Simulation summary

Ca₂VO₃ (P3̄m1) by r²SCAN+U → theoretical band gap 2.32 eV
PbSn₇O₁₆ (P2) by hybrid DFT (HSE06) → theoretical band gap 2.65 eV
TiSi39C40 (Cm) by hybrid DFT (HSE06) → theoretical band gap 2.91 eV
TaIrGe (F4̄3m) by hybrid DFT (HSE06) → theoretical band gap 1.61 eV; vs experiment: band gap = 1.64 eV (cubic half-Heusler (LiAlSi-type), ceramic, 300 K, UV-vis diffuse reflectance)
Ti3O3N2 (Cmcm) by hybrid DFT (HSE06) → theoretical band gap 2.78 eV
Mo2Si2O7 (C2/m) by r²SCANh → theoretical band gap 3.26 eV
Ti₂NbSi (Cmcm) by DFT (r2SCAN) → theoretical band gap 0.00 eV
Ag2MgSiTe4 (I-4) by hybrid DFT (HSE06) → theoretical band gap 1.75 eV
ZnBe₇O₈ (P4̄2m) by TASK → theoretical band gap 6.96 eV
MnCN2 (P63/mmc) by hybrid DFT (HSE06) → theoretical band gap 3.29 eV; vs experiment: MnCN2 (R-3m): band gap = 3.4 eV (powder, 295 K, N K-edge X-ray emission and absorption)
Mg₄Ag₃ (I4/mmm) by DFT (r2SCAN) → theoretical band gap 0.00 eV
Cs₂Hf₃Ge₃TeO₁₆ (Cm) by r²SCANh → theoretical band gap 5.30 eV
MgNiPdSb (P4/nmm) by DFT (r2SCAN) → theoretical band gap 0.00 eV
MgSiO3 (Pbcn) by DD-RSH-CAM → theoretical band gap 9.12 eV; vs experiment: MgSiO3 (enstatite, Pbca): band gap = 8.8 eV (300 K, normal-incidence specular reflectance)
SiTe (Cmc2₁) by HSE06 with spin-orbit coupling → theoretical band gap 0.91 eV; vs experiment: SiTe (amorphous): optical gap = 1.24 eV (mobility edge to mobility edge transition, pump-probe reflectivity)
Cs3ScSi2O6F2 (P-3m1) by G0W0 with spin-orbit coupling → theoretical band gap 7.59 eV
ordered Mg₀.₅Zn₀.₅Br₂ (P2₁/c) by DFT (r2SCAN) → theoretical band gap 4.17 eV
K₂(NO₃)(N₃) (P4̄2₁m) by r²SCAN+rVV10 → theoretical band gap 2.30 eV
Na2ZnF4 (Pbam) by DFT (r2SCAN) → theoretical band gap 5.22 eV
Be₃Al₉C₃N₇ (R3m) by DD-r²SCANH → theoretical band gap 2.60 eV
Nb4VO5 (P4mm) by r²SCAN+U → theoretical band gap 0.00 eV
Sc6SeO12 (R-3) by hybrid DFT (HSE06) → theoretical band gap 4.82 eV
YbS₂ (Pa3̄) by hybrid DFT (HSE06) → theoretical band gap 1.79 eV
HgV2O6 (C2/m) by DFT (r2SCAN) → theoretical band gap 2.72 eV
Tl₂Hg₄AlCl₉ (P1) by HSEsol → theoretical band gap 3.95 eV
SiO(SeO₃) (C2/m) by hybrid DFT (HSE06) → theoretical band gap 5.70 eV
SrPb₄Se₅ (I4/mmm) by r²SCAN+rVV10 → theoretical band gap 0.98 eV
LaMg₅Sb₉Se₉S₁₁ (P1) by hybrid DFT (HSE06) → theoretical band gap 2.06 eV
Ba3SiTe4Br2 (Cmc21) by DFT (r2SCAN) → theoretical band gap 2.01 eV
HgSiSb₂ (I4̄2d) by hybrid DFT (HSE06) → theoretical band gap 0.00 eV
CsGaSCl₂ (Pnma) by hybrid DFT (HSE06) → theoretical band gap 4.75 eV
Ga₂SiO₅ (P1̄) by hybrid DFT (HSE06) → theoretical band gap 5.62 eV